{"formula": "Heusler Ni2ZrGa", "sg": "Fm-3m, #225", "observed": "electron–phonon coupling constant = 0.551 (Heusler, by McMillan's formula, assuming mu* = 0.13), superconducting temperature = 2.87 K (from the electrical resistance, on a polycrystal)", "xc": "DFT (r2SCAN)", "electron phonon coupling lambda": 1.78, "three lowest branches share of lambda [%]": 84, "superconducting temperature [K]": 9.1, "superconducting temperature anisotropic [K]": 9.4, "superconducting temperature by McMillan's formula [K]": 7.5, "superconducting temperature by Allen and Dynes formula [K]": 8.8}
{"formula": "Rb2Si2S5", "sg": "C2/c, #15", "xc": "r2SCAN and r2SCAN+rVV10", "static permittivity": 6.3}
{"formula": "orthorhombic BaTiO3", "case": "electron transport", "xc": "r2SCAN with spin–orbit coupling", "Seebeck coefficient at 300 K (doping 1e+18 per cm³) [μV/K]": -508, "Seebeck coefficient at 300 K (doping 1e+19 per cm³) [μV/K]": -315, "Seebeck coefficient at 300 K (doping 1e+20 per cm³) [μV/K]": -156, "Seebeck coefficient at 300 K (doping 1e+21 per cm³) [μV/K]": -97}
{"formula": "BaAsS3", "sg": "P21/c, #14", "case": "valence-band holes", "xc": "r2SCAN with spin–orbit coupling", "highest power factor over relaxation time (300 K) [×10¹⁰ W/(m K² s)]": 15, "highest power factor over relaxation time (600 K) [×10¹⁰ W/(m K² s)]": 18, "highest power factor over relaxation time (900 K) [×10¹⁰ W/(m K² s)]": 18}
{"formula": "Rb2S3", "sg": "Cmc21", "case": "holes", "xc": "r2SCAN with spin–orbit coupling", "highest power factor over relaxation time (300 K) [×10¹⁰ W/(m K² s)]": 7.4, "highest power factor over relaxation time (600 K) [×10¹⁰ W/(m K² s)]": 7.8, "highest power factor over relaxation time (900 K) [×10¹⁰ W/(m K² s)]": 6.9}
{"formula": "MoTe2", "sg": "P-6m2", "case": "at 600 K", "xc": "r2SCAN+rVV10", "cubic forces at classical thermal displacements percent of harmonic": 20, "four phonon percent of heat carrying phonons scattering": 6, "tunnelling percent of conductivity": 1}
{"formula": "Sr4Mg3F14", "sg": "P-62m", "case": "holes", "xc": "HSE06 with spin–orbit coupling", "remark": "The holes are so heavy that they may hop rather than move in bands, which the calculation assumes", "Seebeck coefficient at 600 K (doping 1e+18 per cm³) [μV/K]": 840, "Seebeck coefficient at 600 K (doping 1e+19 per cm³) [μV/K]": 641, "Seebeck coefficient at 600 K (doping 1e+20 per cm³) [μV/K]": 444, "Seebeck coefficient at 600 K (doping 1e+21 per cm³) [μV/K]": 250}
{"formula": "Cs2Pd3S4", "sg": "Fmmm, #69", "observed": "Cs2Pd3S4 (C2/m): density = 5.07 g/cm³ (X-ray)", "xc": "r2SCAN+rVV10", "energy above hull [meV/atom]": 0.0, "cohesive energy [eV/atom]": 3.92, "density [g/cm³]": 5.08}